When ScFe (No. 221) is calculated with HISS (remark: without LO-TO splitting), the highest zone-center phonon frequency is 208 cm⁻¹.

When Cu2SiS2Te (No. 44) (external pressure of 12 GPa) is calculated with r2SCAN meta-GGA (remark: without LO-TO splitting), the highest zone-center phonon frequency is 590 cm⁻¹.

When WPd2 (No. 71) (under biaxial strain of +2% in the (001) plane) is calculated with PET-MAD-S 1.6 (machine-learned potential) (remark: without LO-TO splitting), the highest zone-center phonon frequency is 227 cm⁻¹.

We ran r2SCAN+rVV10 on GeAs4STe6 (No. 164) (remark: without LO-TO splitting) and found that its highest zone-center phonon frequency is 236 cm⁻¹.

We ran r2SCAN meta-GGA on ordered SrScIn0.75Ga0.25 (No. 107) ([110] axis strained uniaxially by +2%) (remark: without LO-TO splitting) and found that its highest zone-center phonon frequency is 230 cm⁻¹.

When Ca2MgNBi (No. 123) is calculated with GGA-PBEsol (remark: without LO-TO splitting), the highest zone-center phonon frequency is 415 cm⁻¹.

We ran CHGNet 0.3.0 (machine-learned potential) on ordered Cd0.25Hg0.75Te (No. 121) (remark: without LO-TO splitting) and found that its highest zone-center phonon frequency is 116 cm⁻¹.

When Ag3As11 (Cm) (+2% biaxial strain in the (001) plane, other dimensions held) is calculated with HSE06 hybrid DFT (remark: without LO-TO splitting), the highest zone-center phonon frequency is 276 cm⁻¹.

We ran GGA-PBEsol on YAgO2 (No. 12) (remark: doubtful: it relaxed to a cell whose proportions differ from the given one's by over 8%; without LO-TO splitting) and found that its highest zone-center phonon frequency is 610 cm⁻¹.

We ran GGA-PBEsol on Rb3NaAuICl2 (No. 6) (strained +0.75% in shear between [100] and [010]) (remark: without LO-TO splitting) and found that its highest zone-center phonon frequency is 148 cm⁻¹.

We ran r2SCAN meta-GGA on Au2CrO2 (No. 164) (+1% equibiaxial strain in (0001), other strain components zero) (remark: without LO-TO splitting) and found that its highest zone-center phonon frequency is 563 cm⁻¹.

We ran GGA-PBEsol on MnCoTe (F-43m) (remark: without LO-TO splitting) and found that its highest zone-center phonon frequency is 253 cm⁻¹.

When ZrTiSnS6 (No. 156) ([11-20] axis strained uniaxially by +1%) is calculated with rVV10 (remark: without LO-TO splitting), the highest zone-center phonon frequency is 346 cm⁻¹.

When BeHg2ZnTe4 (No. 25) is calculated with r2SCAN meta-GGA (remark: without LO-TO splitting), the highest zone-center phonon frequency is 411 cm⁻¹.

We ran r2SCAN+D3(BJ) on orthorhombic silicon diselenide (external pressure of 0.5 GPa) (remark: without LO-TO splitting) and found that its highest zone-center phonon frequency is 509 cm⁻¹. In experiments on SiSe2 (bulk chain structure of edge-sharing tetrahedra, Ibam) at ambient pressure, the highest zone-centre phonon is 515 cm⁻¹ (Raman).

When Ti3Pt2Si (No. 123) is calculated with GGA-PBEsol (remark: without LO-TO splitting), the highest zone-center phonon frequency is 362 cm⁻¹.